Cu$_{8}$As (I4/mmm)
functional: r2SCAN
rigidity modulus: 45.4 GPa
Young's modulus E: 124 GPa
transverse contraction ratio: 0.36
volumetric mass density: 8.98 g/cm³
bulk modulus: 150 GPa
Ranganathan–Ostoja-Starzewski anisotropy index: 1.4

ZrTi$_{2}$Al$_{3}$ (Cmmm)
functional: r2SCAN
rigidity modulus: 73.1 GPa
Young's modulus E: 180 GPa
transverse contraction ratio: 0.23
volumetric mass density: 4.30 g/cm³
bulk modulus: 112 GPa
Ranganathan–Ostoja-Starzewski anisotropy index: 0.70

InRuO$_{4}$ (P2/c)
functional: r2SCAN
rigidity modulus: 75.3 GPa
Young's modulus E: 199 GPa
transverse contraction ratio: 0.32
volumetric mass density: 6.65 g/cm³
bulk modulus: 187 GPa
Ranganathan–Ostoja-Starzewski anisotropy index: 0.44

Ti$_{2}$Co$_{2}$Zn (P4/mbm)
functional: r2SCAN
rigidity modulus: 56.3 GPa
Young's modulus E: 149 GPa
transverse contraction ratio: 0.33
volumetric mass density: 6.88 g/cm³
bulk modulus: 142 GPa
Ranganathan–Ostoja-Starzewski anisotropy index: 0.12

C3H9Cl3GaOP (Cc)
functional: r2SCAN+rVV10
rigidity modulus: 4.8 GPa
Young's modulus E: 12.3 GPa
transverse contraction ratio: 0.30
volumetric mass density: 1.86 g/cm³
bulk modulus: 9.9 GPa
Ranganathan–Ostoja-Starzewski anisotropy index: 3.0

Rb$_{3}$BAs$_{2}$ (C2/c)
functional: r2SCAN+rVV10
rigidity modulus: 8.4 GPa
Young's modulus E: 21.8 GPa
transverse contraction ratio: 0.30
volumetric mass density: 3.41 g/cm³
bulk modulus: 18.2 GPa
Ranganathan–Ostoja-Starzewski anisotropy index: 0.76
observed: density = 3.334 g/cm³ (monoclinic, single crystal, X-ray density)

Ti2MnAl (P4/mmm)
functional: r2SCAN
rigidity modulus: 82.7 GPa
Young's modulus E: 210 GPa
transverse contraction ratio: 0.27
volumetric mass density: 5.10 g/cm³
bulk modulus: 153 GPa
Ranganathan–Ostoja-Starzewski anisotropy index: 0.30

Y3Pd4Ge4 (Immm)
functional: r2SCAN
rigidity modulus: 64.9 GPa
Young's modulus E: 165 GPa
transverse contraction ratio: 0.27
volumetric mass density: 7.95 g/cm³
bulk modulus: 121 GPa
Ranganathan–Ostoja-Starzewski anisotropy index: 0.05

ZnV2O6 (P-1)
functional: r2SCAN
rigidity modulus: 50.5 GPa
Young's modulus E: 129 GPa
transverse contraction ratio: 0.28
volumetric mass density: 4.36 g/cm³
bulk modulus: 90.2 GPa
Ranganathan–Ostoja-Starzewski anisotropy index: 0.58
observed: ZnV2O6 (C2): density = 4350 kg/m³, or 4.35 g/cm³; ZnV2O6 (monoclinic ambient phase, C2/m): bulk modulus = 129 GPa (300 K, high-pressure synchrotron powder XRD)

LaPd$_{5}$Au$_{2}$ (I4/mmm)
functional: r2SCAN
rigidity modulus: 35.5 GPa
Young's modulus E: 97.9 GPa
transverse contraction ratio: 0.38
volumetric mass density: 12.7 g/cm³
bulk modulus: 134 GPa
Ranganathan–Ostoja-Starzewski anisotropy index: 1.7

ZrTiAg (I4mm)
functional: r2SCAN
rigidity modulus: 46.5 GPa
Young's modulus E: 123 GPa
transverse contraction ratio: 0.32
volumetric mass density: 7.14 g/cm³
bulk modulus: 113 GPa
Ranganathan–Ostoja-Starzewski anisotropy index: 0.96

beta-zinc orthoarsenite
functional: r2SCAN
rigidity modulus: 17.5 GPa
Young's modulus E: 44.6 GPa
transverse contraction ratio: 0.27
volumetric mass density: 4.33 g/cm³
bulk modulus: 31.4 GPa
Ranganathan–Ostoja-Starzewski anisotropy index: 0.91
observed: Zn3As2O6 (reinerite, Pbam): density = 4.27 g/cm³ (specific gravity)